Simulation summary

According to GFN1-xTB (tight binding), Ga$_{4}$InP$_{4}$As (space group R3m) has an elastic tensor component C$_{44}$ of 31.64 GPa, a ν (Hill average) of 0.280, a Vickers hardness H$_{V}$ from an empirical formula of 5.377 GPa, a polycrystalline longitudinal sound velocity of 5.236 km/s, an aggregate shear-wave velocity V$_{S}$ of 2.896 km/s and an elastic-constant Debye temperature T$_{D}$ of 336.9 K.
According to GGA-PBE, Cu$_{2}$InGaO$_{4}$ (space group P-6m2) (+1.5% [0001] uniaxial strain, lateral dimensions fixed) has a strain energy of 3.223 meV/atom and a σ$_{uniaxial}$ (tensile > 0) of 5.313 GPa.
At the GGA-PBE level, FeCoNi (space group P3m1) (uniaxially strained by +1.5% along [0001]) shows a net magnetic moment μ of 1.58 μB/atom. When unstrained Fe0.3333Co0.3333Ni0.3333 (alloy, Fm-3m) is measured, the saturation moment per atom is 1.7 μB (5 K, SQUID magnetometry).
According to HSE, H$_{2}$FeSeO$_{5}$ (space group C2/c) has a largest atomic spin magnetic moment of 3.698 μ_B.
At the HSE06@PBE level, Ge$_{3}$Si$_{7}$ (space group Cm) (uniaxially strained by -2.4% along [010]) shows a calculated direct gap E$_{g}$,dir of 1.116 eV.
At the LAK level, ZrW$_{2}$MoN$_{4}$ (space group P3m1) (remark: doubtful: it includes the strain energy of another functional's geometry) shows a formation enthalpy of -0.48 eV/atom.
According to GFN1-xTB (tight binding), GeSi$_{3}$ (space group P2/m) (uniaxially strained by -1% along [100]) has a volume per atom of 22.4 Å³/atom.
At the r²SCAN level, ZrSiO$_{4}$ (space group F-43m) shows a calculated E$_{g}$ of 5.46 eV. In experiments on ZrSiO4 (I41/amd), the band gap is 7.1 eV (estimate from synchrotron-excited luminescence spectra).
At the PBE+U level, Cu2Cr3GaO8 (space group R-3m) shows a formation enthalpy of -1.90 eV/atom.
At the PBE+D3(BJ) level, Re$_{2}$SSe$_{3}$ (space group P3m1) shows an electronic density of states near the Fermi level (within about 0.2 eV) of 0.716 states/eV per atom.
According to PET-OMat-S (machine-learned potential), Zr2NbN3 (space group P-3m1) has a formation enthalpy of -1.53 eV/atom.
According to GGA-PBE, InAl$_{5}$ (space group C2/m) has a volume per atom of 18.4 Å³/atom.